## CdTiO3 (cadmium titanate) (space group Pnma), (100) face
r²SCAN results
surface energy: 1.1 J/m²

## LiGe3N4 (space group Pca2_1)
HSE results
calculated least direct gap: 3.62 eV

## SrNb3O8 (space group Amm2)
r²SCAN results
width of the clear window above the lowest plasmon: 1.78 eV
width of the hyperbolic range of photon energy: 0.70 eV
chroma C*: 16
lightness L*: 31
redness a*: 1
yellowness b*: -16

## PdBr2 (palladium(II) bromide) (space group R-3)
r²SCAN results
volume: 28 Å³ per atom
lab value: PdBr2 (C2/c): volume = 27.39 Å³/atom (diffraction)